First-principles data

r2SCAN meta-GGA run on Rb2PdH4 [No. 136] finished: cell volume per atom = 21.1 Å3/atom [expt.: volume 20.60 Å³/atom (diffraction)]
r²SCAN+rVV10 run on RbPrSe2 [No. 166] finished: cell volume per atom = 32.7 Å3/atom [expt.: volume 32.34 Å³/atom (153 K, diffraction)]